DFT results

Q: What does HISS give for CsZnBiBr6 [P312]?
A: The calculated min. direct gap is 4.697 eV.

Task: estimate the MGGAC result for Pt.
Answer: calculated energy gap 0.00 eV
In the lab, Pt (Fm-3m) shows a band gap of 0 eV (a metal, no gap).

Q: What does PBEsol give for body-centered tetragonal In (ε_[001] = -2%, uniaxial)?
A: The mean atomic volume is 25.4 Å^3/atom.
As measured, unstrained In (I4/mmm) has a volume of 26.14 Å³/atom (diffraction).

Q: What does HSE06 give for PtGe2 [Pnnm] (+2% biaxial strain in the (001) plane)?
A: The N(E) within ~0.2 eV of E_F is 0.292 states/eV per atom and the direction-averaged in-plane stress σ_ip (positive for tension) is 5.890 GPa.